According to r²SCAN+DMFT at 600 K with a fixed double counting, AlFeMn$_2$ [Imm2] has a relative change in ρ at one-tenth of the assumed scattering rate of 2 %, a paramagnetic PF (DMFT, 600 K) of 0.0 μW/(cm K²) and a paramagnetic-state electron thermal conductivity at 600 K from dynamical mean-field theory of 9.5 W m⁻¹ K⁻¹.
According to r²SCAN+rVV10, a (011)-oriented surface of Si$_2$TeS$_3$ [C2] (remark: may be polar) has a surface energy γ of 0.7 J m⁻².
According to Boltzmann equation in r²SCAN+rVV10, Mo$_2$Se$_3$S [P$\bar{6}$m2] (temperature: 300) has a direction-averaged lattice thermal conductivity κ$_L$ at 300 K from dispersion-corrected r2SCAN of 38.8 W m⁻¹ K⁻¹, a lowest principal lattice thermal conductivity at 300 K from the phonon Boltzmann equation with r2SCAN force constants of 1.29 W m⁻¹ K⁻¹, a highest-to-lowest directional ratio of lattice thermal conductivity κ$_l$ at 300 K obtained by solving the BTE with r2SCAN force constants of 44.76, an average frequency-normalised phonon linewidth at 300 K (Boltzmann transport, r2SCAN) of 0.28 % and a wave-like tunneling fraction of the lattice thermal conductivity at 300 K from the Boltzmann transport equation with r2SCAN of 0.12 %.
At the DFT (r2SCAN) level, Ta$_3$S$_4$ [P$\bar{6}$m2] (no spin) shows a V/N of 17 A^3/atom.
According to DFT (r2SCAN), SnAu$_5$ [R32] has a V/N of 18 A^3/atom. In the lab, it shows a volume of 17.88 Å³/atom (diffraction).
At the DFT (r2SCAN) level, Ti$_3$ScS$_4$ [P$\bar{6}$m2] (remark: the magnetic order is undecided) shows a max. atomic moment of 0.37 μB, a magnetization of 0.09 T, a magnitude of the spin polarisation of the Fermi-level density of states of 50 % and an energy advantage of parallel spin alignment over the best alternative arrangement of 0.0 meV per magnetic atom.
At the DFT (r2SCAN) level, Li2BaY4Te6 [R3m] shows an E$_p$,mid/E$_p$,max of the three principal plasma energies of 1, a solar absorptance of a flat surface of 58 %, a light transmittance τ$_v$ of a layer of thickness 10 nm under daylight illumination of 83 %, a Q$_{LSP}$ (−ε′/ε″) at 633 nm of 0.00, a reflectance at 633 nm of 17 % and a 633 nm reflectivity contrast between light polarizations of 13 points.
At the DFT (r2SCAN) level, Mg$_9$ScN$_2$ [R3m] shows a ρ of 2.15 g/cc, an energy relative to competing phases of 36 meV/atom, a cohesive energy per atom of 2.94 eV atom⁻¹ and a density of states at the Fermi energy of 0.23 per eV per atom.
According to DFT (r2SCAN), a (10$\bar{1}$2)-oriented surface of vanadium monoxide [P6$_3$/mmc] has a surface energy γ of 1.9 J m⁻².
At the optB86b-vdW level, SnYLaTe$_7$ [Amm2] shows a V/N of 32 A^3/atom.
At the DFT (r2SCAN) level, a (107)-oriented surface of Al$_4$La$_4$Ge$_6$Si$_{12}$O$_{13}$ [Immm] (remark: may be polar) shows a surface energy γ of 1.7 J m⁻².
According to linear response in PBEsol, MoVTi$_3$C$_5$ [R3m] has an electron-phonon coupling constant λ of 0.54.
At the hybrid DFT (HSE06) level, Al$_4$GaN$_5$ [P3m1] shows a theoretical min. direct gap of 4.39 eV, a theoretical E$_g$ (with SOC) of 4.39 eV, a ρ of 3.89 g/cc and an energy relative to competing phases of 5 meV/atom.
At the DFT (r2SCAN) level, BeAl2HfN4 [Pc] shows a V/N of 11 A^3/atom.
According to r²SCAN+rVV10, LaSbTe [Pnma] has a V/N of 31 A^3/atom.
According to DFT (r2SCAN), TaTiO$_4$ [Cmm2] (remark: the magnetic order is undecided) has a net spin moment of 0.1 Bohr magnetons per atom.
According to r²SCAN+rVV10, SnYNaTe$_3$ [Imm2] has a net spin moment of 0.0 Bohr magnetons per atom.
According to r²SCAN, for the best-conducting or the mean polarisation, Sc3InO2 [Pmmn] (remark: above a zero of ε1 at 0.87 eV that is too damped to count) has a lowest plasmon energy for the electric field along the most conductive direction or averaged over directions of 9.26 eV.
At the G₀W₀@HSE06 with spin-orbit coupling level, WO3 [R-3c] (start: HSE06) shows a theoretical energy band gap of 2.1 eV. Experiment gives WO3 (phase not stated) a band gap of 2.6 eV (direct).
According to r²SCAN+U, GeWO$_4$ [Cmmm] has a max. atomic moment of 0.85 μB, a magnetization of 0.00 T and an energy advantage of parallel spin alignment over the best alternative arrangement of -282 meV per magnetic atom.
At the DFT (r2SCAN) level, Tl2Ba2Mg11Sb2F34 [P-1] shows a ρ of 4.50 g/cc, an energy relative to competing phases of 83 meV/atom and a cohesive energy per atom of 4.67 eV atom⁻¹.
According to r²SCAN+U, TiAlB$_2$O$_6$ [C2/c] has a V/N of 8 A^3/atom.
At the HSE06, on the structure from r²SCAN+U level, WNpO$_6$ [P4] shows a high-frequency dielectric constant of 5.38.
According to r²SCAN+rVV10, AgIn3Sb2Te2 [P-4m2] has a net spin moment of 0.0 Bohr magnetons per atom.